Simulation summary

Formula; Space group; Case; observed; Method; Remark; Result
cubic Co₃Al; Fm3̄m; -; -; r2SCAN+SOC; -; "density of states within about 0.2 eV of the Fermi level 0.768 states/eV per atom; largest spin moment on one atom 2.022 μB; largest orbital moment on one atom, in size 0.094 μB"
monoclinic SnSi₂; C2/m; -; -; DFT (LDA); doubtful: it includes the strain energy of another functional's geometry; energy of formation 0.09 eV per atom
AlB2-type ZrB2; P6/mmm; -; C33 436 GPa (hexagonal), C44 247.5 GPa (single crystal, 300 K), Poisson's ratio 0.15 (hexagonal), Debye temperature 585 K (calorimetric, low temperature, acoustic modes only convention, low-temperature heat capacity); DFT-PBEsol; -; "elastic constant C33 455.8 GPa; elastic constant C44 265.2 GPa; Poisson's ratio (Hill average) 0.134; longitudinal speed of sound in a polycrystal 9.635 km/s; transverse speed of sound in a polycrystal 6.265 km/s; elastic Debye temperature 946.6 K"
orthorhombic ordered Mg₀.₅Zn₀.₅Te; Pmc2₁; -; -; AM05; -; "mean electronic relative permittivity 6.880; long-wavelength refractive index (mean over directions) 2.623"
Mg2C3; Pnnm; -2.4% biaxial strain in the (001) plane; -; r2SCAN+rVV10; -; volume 12.1 Å³ per atom
hexagonal LaZnGe; P6/mmm; -; -; DFT (r2SCAN); -; "density of states within about 0.2 eV of the Fermi level 0.643 states/eV per atom; Drude plasma energy (mean over directions) 3.836 eV; Drude plasma energy (in the basal plane) 3.864 eV; Drude plasma energy (along c) 3.780 eV; resistivity times mean free path, ρλ (mean over directions) 16.41 10⁻¹⁶ Ω m²; resistivity times mean free path, ρλ (in the basal plane) 16.67 10⁻¹⁶ Ω m²"
Rb2ZnBr4; I4/mmm; -; -; G0W0+BSE; -; "binding energy of the lowest direct exciton 0.865 eV; energy of the lowest bright exciton 4.446 eV; refractive index at 589 nm with excitons 1.807"
ZrNi6Al; P4/mmm; +1.5% biaxial strain in the (110) plane; -; EAM (force field); -; "energy relative to the unstrained cell 3.684 meV/atom; mean in-plane stress, positive in tension 3.059 GPa"
tetragonal NaCa₂AsO; P4/mmm; constrained to the NaCa₂SbO lattice; -; DD-RSH-CAM; -; calculated smallest direct gap 1.905 eV
rhombohedral Y₂GeC; R3̄m; constrained to the Y₂SnC lattice; -; hybrid DFT (HSE06); -; calculated band gap 0.00 eV
trigonal Sn₂Te₃; P3̄m1; -; -; rVV10; -; "density 6.155 g/cm³; mean distance to the nearest neighbour 3.072 Å; lattice constant a 4.355 Å; lattice constant c 10.19 Å; mean distance from the Te site to its first shell of neighbours 3.126 Å"
rhombohedral HgZn₄Se₂Te₃; R3m; uniaxial [112̄0] strain of -2.4%; -; PET-OMat-S+D3(BJ) (machine-learned potential); -; "energy relative to the unstrained cell 2.583 meV/atom; uniaxial stress, positive in tension -1.280 GPa"
Cu2HgO3; R-3m; -; -; DFT (r2SCAN); -; "density 9.039 g/cm³; mean distance to the nearest neighbour 2.050 Å; lattice constant a 3.077 Å; lattice constant c 25.26 Å; mean distance from the Cu site to its 6 nearest neighbours 2.081 Å"
tetragonal Ti₃In; I4/mmm; -; -; DFT (LDA); -; "density of states within about 0.2 eV of the Fermi level 0.970 states/eV per atom; mean Fermi velocity 2.450 10⁵ m/s"
Ga4AlP2N2Sb; Imm2; -; -; DFT (LDA); -; calculated band gap 0.00 eV
Ba5AsP7; Cm; -; -; DFT-PBEsol; -; volume 29.1 Å³ per atom